Simulation summary

| compound | space group | system | theory | remark | result | experiment |
|---|---|---|---|---|---|---|
| Hg2Sb2Te5 | P-3m1 | -2% biaxial strain in the (0001) plane | PBE+D3(BJ) | doubtful | N(E) within ~0.2 eV of EF 0.283 states/eV per atom; elastic strain energy 4.212 meV per atom | - |
| ScLaCaO4 | I4mm | - | PBE | - | me* 0.70 m_0 | - |
| 2H-SiC | P63mc | - | PBE | - | V/N 10.5 Å^3/atom | volume 10.34 Å³/atom (diffraction) |
| Sn4S5Se2Te | Cm | +1.5% biaxial strain in the (001) plane | PBEsol | - | V/N 25.7 Å^3/atom | - |
| InGaSeTe | R3m | +3% biaxial strain in the (0001) plane | HSE06@PBE | - | calculated electronic band gap 0.00 eV | - |
| TaMo | R-3m | at 6 GPa | r2SCAN | - | calculated electronic band gap 0.00 eV | - |
| SiWO5 | I4mm | - | PBEsol | - | V/N 14.8 Å^3/atom | - |
| delafossite RhCuO2 | - | +2.25% shear strain between [0001] and [1-100] | PBEsol | - | elastic strain energy 0.489 meV per atom; shear component of the stress tensor 0.604 GPa | - |